MACE-MPA-0 (machine-learned potential) predicts that Sr2ZrRuO6 (space group C2/m, No. 12) has an arithmetic mean of the Voigt and Reuss shear moduli of 54.26 GPa, an E_VRH of 145.7 GPa, a Poisson's ratio (Voigt–Reuss–Hill average) of 0.342, a longitudinal sound speed in the polycrystalline material of 6.293 km/s, a transverse sound velocity vt of the polycrystalline aggregate of 3.083 km/s and a Debye temperature (elastic) of 433.1 K.

AM05 predicts that HfPtSi (space group Pnma, No. 62) has a formation energy of -1.19 eV per atom.

PBE gives cubic rhenium(VI) oxide (remark: without LO-TO splitting) a highest phonon wavenumber at q = 0 (without LO–TO splitting) of 682 cm⁻¹.

r2SCAN predicts that HfW2N3 (space group P-3m1) has an electronic density of states near the Fermi level (within about 0.2 eV) of 0.381 states/eV per atom.

PET-OMAD-S (machine-learned potential) gives In8P5As3 (space group Pm) (+2.4% uniaxial strain along [100]) a V/N of 26.8 Å³ per atom.

GFN1-xTB (tight binding) gives SnSi5Ge6 (space group C2, No. 5) (-2% biaxial strain in the (010) plane) a calculated direct gap Eg,dir of 0.391 eV.

HSE06@PBE predicts that Zn6S2Se3Te (space group Cm, No. 8) (-3.6% uniaxial strain along [010], other dimensions held) has a calculated energy gap of 1.92 eV.

HSE06 gives SnGe2Te3 (space group P-3m1, No. 164) (+4.5% uniaxial strain along [11-20]) a calculated energy gap of 0.00 eV.

r2SCAN+SOC predicts that ordered Zr0.75Hf0.25O2 (space group P4/mmm, No. 123) (at 6 GPa) has a conduction-band effective mass of 0.88 m_e.

PBEsol predicts that Ti2Ge (space group Fd-3m, No. 227) has an electronic density of states near the Fermi level (within about 0.4 eV) of 0.967 states/eV per atom.

SevenNet-0 (machine-learned potential) gives ordered W0.5Mo0.5O2 (space group Pnc2, No. 30) (remark: doubtful: it relaxed to a cell whose proportions differ from the given one's by over 8%) a bulk modulus K of 164 GPa.

PET-OMAD-S (machine-learned potential) gives Ag2Cu3NiSn2 (space group R3m, No. 160) (at 3 GPa) a V/N of 14.8 Å³ per atom.

PET-OMAD-S (machine-learned potential) predicts that Ta2NbW2C5 (space group C2/m, No. 12) (-0.75% uniaxial strain along [001]) has an E_strained − E_unstrained of 0.543 meV/atom and a tension-positive uniaxial stress of -2.074 GPa.

RPBE gives a 2D form of NbSnTe4 an electronic density of states near the Fermi level (within about 0.2 eV) of 0.377 states/eV per atom.

PBEsol gives Hf3SiO8 (space group Immm, No. 71) (Imm2 order) a configurational energy (Immm ordering taken as zero) of -0.001 meV/atom.

PBE predicts that IrSTe (space group Cm, No. 8) has an electronic density of states near the Fermi level (within about 0.2 eV) of 0.257 states/eV per atom.

PBEsol predicts that PbBeSSe (space group Pmm2, No. 25) has a calculated energy gap of 0.00 eV.

PBEsol predicts that TiTa4NbC6 (space group P3m1, No. 156) (+2.4% uniaxial strain along [0001], other dimensions held) has a mean distance to the closest neighbouring atom of 2.223 angstrom, a shortest Ta–neighbor distance in the first coordination shell of 2.220 angstrom and a first-shell Ta bond distance (max.) of 2.239 angstrom.

MACE-MPA-0 (machine-learned potential) gives MoFeNi2 (space group Pmmm, No. 47) a V/N of 12.3 Å³ per atom.

PBE gives Mn2HgSi (space group Pmmm, No. 47) (on the lattice of Mn2HgGe) an electronic density of states near the Fermi level (within about 0.2 eV) of 0.813 states/eV per atom, a mean Fermi speed of 2.774 10⁵ m/s, a spin polarization ratio near the Fermi energy of -19.69 % and a maximum local spin moment of 2.770 μ_B.

HSEsol gives Al4P2AsSb (space group Cm, No. 8) a calculated energy gap of 1.38 eV.

r2SCAN gives MoPtS4 (space group P2/m, No. 10) a calculated energy gap of 0.00 eV.

LDA predicts that ordered Na0.25Rb0.75H (space group Pmmm, No. 47) has a bulk modulus K of 15 GPa.

r2SCAN+rVV10 predicts that Ti2Nb3Mo3 (space group Pmm2) (+2.4% biaxial strain in the (010) plane) has a calculated energy gap of 0.00 eV.

rigid-ion Morse (force field) gives MgZn2O3 (space group Cm) (Cm order with 39% unlike pairs) a V/N of 11.8 Å³ per atom.

PBE gives TiHf2NbO8 (space group Cmm2) a maximum local spin moment of 0.452 μ_B.

HSE06@PBE gives Pb5Ge3O8 (space group Cm, No. 8) (-1% biaxial strain in the (010) plane) a calculated direct gap Eg,dir of 1.739 eV.

r2SCAN predicts that CsCl-type CsI (space group Pm-3m) has a calculated energy gap of 4.49 eV. Experimentally, it has a band gap of 6.1 eV (300 K, Tl-activated scintillator).

HSE06 gives Sr2TiSnO6 (space group Fm-3m, No. 225) (at 3 GPa) a calculated energy gap of 4.81 eV.

PBE+D3(BJ) predicts that trigonal tellurium (space group P3121, No. 152) has a V/N of 32.0 Å³ per atom. In experiments on it, the volume is 34.00 Å³/atom (diffraction).

PBE predicts that ordered Hf0.5Ti0.5Si2 (space group Amm2, No. 38) (+1.5% uniaxial strain along [100]) has an a of 3.671 angstrom, a unit-cell parameter b of 3.597 angstrom, a c-axis length of 14.07 angstrom, a crystallographic density Dx of 6.054 g/cm3, a mean distance to the closest neighbouring atom of 2.551 angstrom and a shortest Si–neighbor distance in the first coordination shell of 2.422 angstrom.

PBEsol gives Cd3Zn3S5Te (space group P3m1, No. 156) a formation energy of -0.60 eV per atom.